How well do first-principles methods describe CuSbSe2 (Pnma)?

Formation energy: calculated: HSE06+D3 -0.179 eV/atom | experiment: -98.4 kJ/mol, or -0.255 eV per atom (formation enthalpy, at 298 K, by electromotive force measurements)
Band gap: calculated: HSE06+D3 0.61 eV | experiment: 1.05 eV (optical gap); 1.04 eV (optical gap, taken as an indirect gap, at an unstated temperature, by diffuse reflectance, on a powder); 1.09 eV (approximate value)